Computed values

PBEsol gives In7Pd3 (Im-3m, #229) (uniaxial [001] strain of +1.2%) a mean atomic volume of 21 Å3/atom.
OFR2 gives 4H-Ag (P6_3/mmc, #194) (uniaxial [11-20] strain of -2%) a mean atomic volume of 17 Å3/atom. As measured, unstrained Ag (P63/mmc) has a volume of 18.04 Å³/atom (diffraction).